Simulation summary

Calculations on Mg3HfPt4 (Pmma) with r²SCAN yield a volume of 16.2 Å³ per atom.
With r2SCAN+rVV10, we obtain for Bi2Se4Cl7 (P-1) a volume of 28.2 Å³ per atom.
Calculations on Sc4Ag3Sn (P4/mmm) with r²SCAN yield a volume of 20.6 Å³ per atom.
With r²SCAN, we obtain for Zr2Ir3Sn2 (R3m) a volume of 19.0 Å³ per atom.
With r2SCAN+rVV10, we obtain for C10H10Cl2N2Pd (C2/c) a volume of 11.0 Å³ per atom.
With r²SCAN, we obtain for Li4BeO3 (Cc) a volume of 8.6 Å³ per atom.
With r2SCAN+rVV10, we obtain for ordered USe1.5S0.5 (C2/m) a volume of 27.8 Å³ per atom.
With r²SCAN, we obtain for Sr2Pd2ZnGa (Ibam) a volume of 23.9 Å³ per atom.
Calculations on Hf2TiIn (I4/mmm) with r²SCAN yield a volume of 20.6 Å³ per atom.
Calculations on Zr2VRh (P4/mmm) with r²SCAN yield a volume of 18.3 Å³ per atom.
With r²SCAN, we obtain for Li5Zn2Al2 (P-3m1) a volume of 15.1 Å³ per atom.
With r²SCAN, we obtain for LaYIrZn (F-43m) a volume of 22.7 Å³ per atom.
With r²SCAN, we obtain for CoIrSi (Pnma) a volume of 12.2 Å³ per atom.
Calculations on Ba5Rh2Zn5 (C2/m) with r²SCAN yield a volume of 30.9 Å³ per atom.
Calculations on La5In2Si2 (Cmce) with r²SCAN yield a volume of 30.4 Å³ per atom.
With r²SCAN, we obtain for Cu3CrTe3S (R3m) a volume of 24.1 Å³ per atom.
Calculations on C17H14ClIO2S (P-1) with r2SCAN+rVV10 yield a volume of 10.8 Å³ per atom.
With r²SCAN, we obtain for Y2Co7B3 (P6/mmm) a volume of 11.5 Å³ per atom.
Calculations on YSe2S (Cmcm) with r2SCAN+rVV10 yield a volume of 21.9 Å³ per atom.
Calculations on Ag3Sn5P6 (I-43m) with r²SCAN yield a volume of 23.3 Å³ per atom.
Calculations on SrPt3Sb2 (C2/m) with r²SCAN yield a volume of 21.6 Å³ per atom.
With r2SCAN+rVV10, we obtain for PdGa2I8 (C2/m) a volume of 39.0 Å³ per atom. Experimentally, it has a volume of 39.67 Å³/atom (diffraction).
Calculations on Li2BiNpTe4 (P2/m) with r2SCAN+rVV10 yield a volume of 29.6 Å³ per atom.
Calculations on FeBe5 (F-43m) with r²SCAN yield a volume of 8.4 Å³ per atom.